First-principles data

r2SCAN meta-GGA run on SrMnVO5 (Pbam) finished: shear modulus G = 55 GPa, E-modulus = 144 GPa
DFT (PBEsol) run on TcZrGe (P-62m) finished: shear modulus G = 112 GPa, E-modulus = 284 GPa
r2SCAN meta-GGA run on orthorhombic SnZnN2 (Pna21) finished: shear modulus G = 70 GPa, E-modulus = 183 GPa
r2SCAN meta-GGA run on Zn7O6S (C2) finished: shear modulus G = 40 GPa, E-modulus = 110 GPa
r2SCAN meta-GGA run on GaZr2TaO8 (P-1) finished: shear modulus G = 88 GPa, E-modulus = 231 GPa
r2SCAN meta-GGA run on Pd6Ba5 (Cmmm) finished: shear modulus G = 15 GPa, E-modulus = 41 GPa
r2SCAN meta-GGA run on Al2MoHf5 (R-3m) finished: shear modulus G = 41 GPa, E-modulus = 112 GPa
r2SCAN meta-GGA run on Fe3Sn2S2 (R-3m) finished: shear modulus G = 48 GPa, E-modulus = 118 GPa
r2SCAN meta-GGA run on ScYCa4N4 (P2/m) finished: shear modulus G = 23 GPa, E-modulus = 61 GPa
r2SCAN+rVV10 run on BeMg3Se4 (I-42m) finished: shear modulus G = 23 GPa, E-modulus = 60 GPa
r2SCAN meta-GGA run on zinc-blende GaAs (F-43m) finished: shear modulus G = 48 GPa, E-modulus = 117 GPa; vs experimental value: shear modulus = 46.6 GPa, Young's modulus = 117 GPa
DFT (PBEsol) run on PtIr2Ni2 (I4/mmm) finished: shear modulus G = 145 GPa, E-modulus = 375 GPa